{"formula": "Ge2O8SiSn", "sg": "C2", "xc": "PBEsol", "length of lattice vector a [Å]": 7.049, "b-axis lattice constant [Å]": 7.016, "lattice parameter c [Å]": 7.419, "crystallographic density D_x [g cm⁻³]": 3.802, "average nearest-neighbor distance [Å]": 1.719, "cell angle beta (conventional cell) [deg]": 90.05}
{"formula": "Ge6SSe3Te2", "sg": "C2/m", "case": "at a pressure of 3 GPa", "xc": "r2SCAN", "length of lattice vector a [Å]": 17.33, "b-axis lattice constant [Å]": 3.978, "lattice parameter c [Å]": 7.943, "crystallographic density D_x [g cm⁻³]": 5.987, "average nearest-neighbor distance [Å]": 2.753, "shortest Te–neighbor distance in the first coordination shell [Å]": 2.837}
{"formula": "Ba3ZrRu2O9", "sg": "P63/mmc", "case": "-1.2% biaxial strain in the (0001) plane", "measured": "unstrained Ba3ZrRu2O9 (P63/mmc): a = 5.783, c = 14.251 Å (diffraction)", "xc": "PBEsol", "length of lattice vector a [Å]": 5.690, "lattice parameter c [Å]": 14.37, "crystallographic density D_x [g cm⁻³]": 7.003, "average nearest-neighbor distance [Å]": 2.157, "shortest O–neighbor distance in the first coordination shell [Å]": 1.973, "maximum first-shell bond length around oxygen [Å]": 2.067}
{"formula": "C3GeSi4", "sg": "P-43m", "xc": "LDA", "length of lattice vector a [Å]": 4.621, "crystallographic density D_x [g cm⁻³]": 3.720, "average nearest-neighbor distance [Å]": 1.977}
{"formula": "3R-MoSe2", "sg": "R3m", "case": "+2% biaxial strain in the (0001) plane", "measured": "unstrained MoSe2 (3-layer polytype, R3m): a = 3.292, c = 19.392 Å (powder); unstrained MoSe2 (P63/mmc): density 6.9 g/cm³", "xc": "PBE+D3(BJ)", "length of lattice vector a [Å]": 3.349, "lattice parameter c [Å]": 18.75, "crystallographic density D_x [g cm⁻³]": 6.943, "average nearest-neighbor distance [Å]": 2.541, "shortest Mo–neighbor distance in the first coordination shell [Å]": 2.541, "maximum first-shell bond length around molybdenum [Å]": 2.542}
{"formula": "Ag3Bi2PS6", "sg": "P-3m1", "xc": "PBE", "length of lattice vector a [Å]": 3.903, "lattice parameter c [Å]": 19.03, "crystallographic density D_x [g cm⁻³]": 6.382, "average nearest-neighbor distance [Å]": 2.732}
{"formula": "Pt3Fe", "sg": "Cmmm", "case": "+3% biaxial strain in the (001) plane", "measured": "unstrained Pt3Fe (isoferroplatinum, Pm-3m): density 18.41 g/cm³ (calculated from X-ray cell)", "xc": "PBEsol", "length of lattice vector a [Å]": 5.595, "b-axis lattice constant [Å]": 7.937, "lattice parameter c [Å]": 2.686, "crystallographic density D_x [g cm⁻³]": 17.85, "average nearest-neighbor distance [Å]": 2.686, "shortest Fe–neighbor distance in the first coordination shell [Å]": 2.686}
{"formula": "NbPt2S6", "sg": "C2/m", "xc": "PBE+D3(BJ)", "length of lattice vector a [Å]": 12.29, "b-axis lattice constant [Å]": 3.510, "lattice parameter c [Å]": 8.062, "crystallographic density D_x [g cm⁻³]": 6.621, "average nearest-neighbor distance [Å]": 2.409, "cell angle beta (conventional cell) [deg]": 103.1}
{"formula": "GeMg2N4Si", "sg": "Pc", "case": "uniaxial strain ε = +3.6% along [100]", "xc": "PBEsol", "length of lattice vector a [Å]": 5.269, "b-axis lattice constant [Å]": 5.368, "lattice parameter c [Å]": 8.335, "crystallographic density D_x [g cm⁻³]": 3.726, "average nearest-neighbor distance [Å]": 1.855, "shortest N–neighbor distance in the first coordination shell [Å]": 1.755}
{"formula": "O2SnZn", "sg": "P4/nmm", "case": "at a pressure of 8 GPa", "xc": "rev-vdW-DF2", "length of lattice vector a [Å]": 3.886, "lattice parameter c [Å]": 8.150, "crystallographic density D_x [g cm⁻³]": 5.830, "average nearest-neighbor distance [Å]": 2.104, "shortest Sn–neighbor distance in the first coordination shell [Å]": 2.232, "maximum first-shell bond length around tin [Å]": 2.232}
{"formula": "InGa4As5", "sg": "R3m", "case": "-0.8% uniaxial strain along [1-100]", "xc": "PBE", "length of lattice vector a [Å]": 4.106, "lattice parameter c [Å]": 50.71, "crystallographic density D_x [g cm⁻³]": 5.143, "average nearest-neighbor distance [Å]": 2.501, "shortest Ga–neighbor distance in the first coordination shell [Å]": 2.479, "maximum first-shell bond length around gallium [Å]": 2.514}
{"formula": "Ge3SnTe4", "sg": "C2/m", "xc": "r2SCAN", "length of lattice vector a [Å]": 14.23, "b-axis lattice constant [Å]": 4.294, "lattice parameter c [Å]": 7.462, "crystallographic density D_x [g cm⁻³]": 6.269, "average nearest-neighbor distance [Å]": 2.975, "cell angle beta (conventional cell) [deg]": 100.2}
{"formula": "AlB3N2P2", "sg": "Cm", "xc": "r2SCAN+D3(BJ)", "length of lattice vector a [Å]": 15.68, "b-axis lattice constant [Å]": 2.518, "lattice parameter c [Å]": 5.143, "crystallographic density D_x [g cm⁻³]": 2.567, "average nearest-neighbor distance [Å]": 1.626, "cell angle beta (conventional cell) [deg]": 107.8}
{"formula": "Ag3Cu3Ga2", "sg": "P-6m2", "xc": "PBEsol", "length of lattice vector a [Å]": 5.521, "lattice parameter c [Å]": 4.359, "crystallographic density D_x [g cm⁻³]": 9.432, "average nearest-neighbor distance [Å]": 2.675}
{"formula": "S3Sb4Te3", "sg": "C2/m", "case": "uniaxial strain ε = -2.4% along [001]", "xc": "PBE+D3(BJ)", "length of lattice vector a [Å]": 20.34, "b-axis lattice constant [Å]": 4.095, "lattice parameter c [Å]": 6.740, "crystallographic density D_x [g cm⁻³]": 5.737, "average nearest-neighbor distance [Å]": 2.760, "shortest S–neighbor distance in the first coordination shell [Å]": 2.579}
{"formula": "Cd2MgTe4Zn", "sg": "Pm", "case": "at a pressure of 6 GPa", "xc": "r2SCAN", "length of lattice vector a [Å]": 7.570, "b-axis lattice constant [Å]": 4.366, "lattice parameter c [Å]": 7.605, "crystallographic density D_x [g cm⁻³]": 5.784, "average nearest-neighbor distance [Å]": 2.638, "shortest Zn–neighbor distance in the first coordination shell [Å]": 2.571}